Calculated properties

Within r²SCAN, α-La$_2$WO$_6$ (-1.5% isotropic strain within the (001) plane) is found to have a maximum distance from O to its first-shell neighbors of 2.620 Å and an ε$_⊥$ (normal to the (001) plane) of 1.448 %.

LaAlTiO5 (space group C2/c) (+3% biaxial strain in the (001) plane) was studied in GGA-PBEsol (remark: doubtful: two programs disagree under PBEsol), where its m$_e$* equals 2.06 m_0.

Within GGA-PBEsol, intermetallic CoFePdNi (space group P2/m, #10) is found to have a bulk modulus of 213 GPa.

Fe2NiAlC (space group P4/mmm) was studied in HSE (remark: doubtful), where its formation enthalpy equals -0.01 eV per atom.

titanium diselenide (space group P4$_2$/mnm, #136) was studied in GFN1-xTB (tight binding) (remark: doubtful: it relaxed to a cell whose proportions differ from the given one's by over 8%), where its volume equals 21.1 Å^3/atom. Measurements on TiSe2 (P-3m1) find a volume of 21.60 Å³/atom (diffraction).

Within LDA, Na$_2$CoSe$_2$ (sodium cobalt selenide) (space group Ibam, #72) (↑↑↓ spin order) is found to have a N(E) within ~0.4 eV of E$_F$ of 0.783 states/eV per atom, a near-E$_F$ spin polarization of -1.45 % and a largest local magnetic moment (spin contribution) of 0.870 Bohr magnetons.

Within GGA-PBEsol, Li$_2$MgCdP$_2$ (lithium magnesium cadmium phosphide) (space group P$\bar{4}$m2, #115) is found to have a density ρ of 3.260 g/cc, a mean nearest-neighbour (NN) spacing of 2.593 Å, an a of 4.249 Å, a unit cell dimension c of 5.995 Å and an average P-site bond length (8 nearest neighbors) of 2.600 Å.

Within LDA, Zn3CdHgSeTe4 (space group Pm) (+3% uniaxial strain along [010]) (remark: doubtful: the gap is so narrow that the bands may be crossed or inverted) is found to have a computed E$_g$ (direct) of 0.071 eV.

Within vdW-DF2, intermetallic PdNiAuIn (space group Pmmm, #47) (remark: doubtful) is found to have a mean carrier speed at the Fermi energy of 3.619 10⁵ m/s.

WTiSn$_2$Te$_8$ (tungsten titanium tin telluride) (space group C2/m, #12) was studied in GGA-PBEsol, where its volume equals 30.2 Å^3/atom.

CaMg5As4 (space group P-3m1) (-1% biaxial strain in the (0001) plane) was studied in r²SCAN, where its volume equals 21.9 Å^3/atom.

Within r²SCAN, SrCaTeO5 (space group P1) is found to have a formation enthalpy of -2.30 eV per atom.

Mo2 Se3 Te5 W2 (space group P3m1, #156) was studied in r²SCAN+rVV10, where its a equals 3.454 Å, its unit cell dimension c equals 27.58 Å, its density ρ equals 8.358 g/cc, its mean nearest-neighbour (NN) spacing equals 2.635 Å, its minimum first-shell distance around W equals 2.558 Å and its maximum distance from W to its first-shell neighbors equals 2.720 Å.

zinc metagermanate (space group P2$_1$/m, #11) was studied in LC-ωPBE, where its computed band gap equals 9.12 eV.

AuBi$_3$O$_6$ (gold bismuth oxide) (space group P2/m, #10) was studied in r²SCAN, where its volume equals 15.5 Å^3/atom.

Within GFN1-xTB (tight binding), C3 Si5 (space group P$\bar{4}$m2, #115) is found to have a N(E) within ~0.2 eV of E$_F$ of 0.405 states/eV per atom.